Simulation summary

## face-centered cubic Pd, at 15 GPa
GFN1-xTB (tight binding) results
volume: 14.6 Å³ per atom
measured: Pd (Fm-3m) at ambient pressure: volume 14.71 Å³/atom (diffraction)

## zincblende GaSb
vdW-DF-C09 results
volume: 29.3 Å³ per atom